Calculated properties

| formula | space group | system | functional | remark | result | lab value |
|---|---|---|---|---|---|---|
| MgAl2HfO6 | R3 | - | SevenNet-l3i5 (machine-learned potential) | - | single-crystal elastic constant C44 90.43 GPa; Poisson's ratio (Voigt–Reuss–Hill average) 0.276; vL (polycrystal) 7.207 km/s; polycrystalline transverse sound velocity 4.011 km/s; θD from the mean sound velocity 617.9 K | - |
| Na3Fr2I2Br3 | No. 12 | - | HSE | - | volume per atom 40.3 Å^3/atom | - |
| Mn3HfP2 | No. 107 | cell parameters taken from HfTi3P2 | PBEsol+SOC | - | DOS within ~0.2 eV of EF 0.634 states/eV per atom; max. atomic spin moment ms 3.416 μ_B; maximum absolute site-resolved orbital moment m_orb 0.031 μ_B | - |
| Al3CuNiPt | No. 99 | - | HSE12 | - | DOS within ~0.2 eV of EF 0.182 states/eV per atom | - |
| Au5Mn | No. 65 | cell parameters taken from MnPd5 | r²SCAN | - | DOS within ~0.2 eV of EF 0.327 states/eV per atom; spin polarization near the Fermi level -18.86 %; max. atomic spin moment ms 4.216 μ_B | - |
| ordered Mg0.4Cd0.6S | No. 160 | - | GGA-PBEsol | - | lowest q = 0 optical phonon frequency ν_opt (minus sign if imaginary) 30.16 1/cm; average electronic part of the relative permittivity 5.324; mean long-wavelength refractive index 2.307; ne − no -0.026 | - |
| Co4WTa | No. 65 | - | PET-OMat-S (machine-learned potential) | - | E_form 0.00 eV per atom | - |
| Ni4CaS2O6 | No. 164 | - | GGA-PBEsol | - | polycrystalline transverse sound velocity 2.655 km/s; θD from the mean sound velocity 384.1 K | - |
| CuPS3 | No. 136 | uniaxial strain ∥ [001]: +3.6% | GGA-PBEsol | - | total energy per atom referenced to zero strain 4.749 meV/atom; tension-positive uniaxial stress 2.164 GPa | - |
| GaTi2N | No. 160 | - | GGA-PBEsol | - | K0 170 GPa | GaTi2N (P63/mmc): bulk modulus 189 GPa (anvil cell compression) |
| CdAl4P4Te | R3m | +1% uniaxial strain along [11-20] | DFT-LDA | - | total energy per atom referenced to zero strain 0.731 meV/atom; tension-positive uniaxial stress 1.044 GPa | - |
| AuRb4I3 | No. 65 | under 6 GPa | HLE17 | - | theoretical lowest direct band-gap energy E_dir 4.258 eV | - |
| MoV5 | No. 164 | under biaxial strain of +2.4% in the (0001) plane | r²SCAN | - | DOS within ~0.2 eV of EF 1.320 states/eV per atom; mean in-plane stress (negative in compression) 2.317 GPa | - |
| Li2BeCl4 | No. 121 | - | GGA-PBEsol | - | single-crystal elastic constant C33 26.12 GPa; single-crystal elastic constant C44 10.81 GPa; Poisson's ratio (Voigt–Reuss–Hill average) 0.326; vL (polycrystal) 3.840 km/s; polycrystalline transverse sound velocity 1.950 km/s; θD from the mean sound velocity 234.2 K | - |
| wurtzite InAs | P63mc | - | GW (G₀W₀@HSE06) | - | theoretical bandgap 0.46 eV | InAs (wurtzite, P63mc): band gap 0.44 eV (nanostructure, 300 K, polarized photocurrent spectroscopy) |
| ZnZr4SiC2 | No. 187 | - | GGA-PBEsol | - | theoretical density 6.187 g/cm3; avg. NN distance rNN 2.435 Å; a 3.287 Å; cell parameter along the c axis 13.84 Å; average of the 12 shortest interatomic distances from the Zn site 3.123 Å | - |
| AuRb2Cs3Sb2 | No. 166 | - | GGA-PBEsol | - | electron effective mass 0.20 mₑ | - |
| Li3Cl2At | No. 44 | under biaxial strain of -1.2% in the (001) plane | HSE | - | theoretical lowest direct band-gap energy E_dir 4.141 eV | - |
| Ag2Cs3Cl2Br3 | No. 139 | - | GGA-PBEsol | - | lowest q = 0 optical phonon frequency ν_opt (minus sign if imaginary) 14.19 1/cm; average electronic part of the relative permittivity 3.236; mean long-wavelength refractive index 1.799; ne − no -0.048 | - |
| Zn6TiO8 | Fm-3m | +1.5% uniaxial strain along [111] | HSE | - | theoretical lowest direct band-gap energy E_dir 3.256 eV | - |
| ordered AlSeBr0.25Cl0.25I0.5 | No. 1 | - | rVV10 | without LO-TO splitting | highest phonon wavenumber at q = 0 (without LO–TO splitting) 500 1/cm | - |
| Zr3C2Si | No. 194 | - | GGA-PBEsol | - | K0 179 GPa | - |
| TaCs3Se2Po2 | No. 42 | - | optB88-vdW | - | volume per atom 46.7 Å^3/atom | - |
| ScO2 | No. 12 | uniaxial strain ∥ [100]: -1.5% | PET-OMat-S+D3(BJ) (machine-learned potential) | - | total energy per atom referenced to zero strain 1.714 meV/atom; tension-positive uniaxial stress -3.297 GPa | - |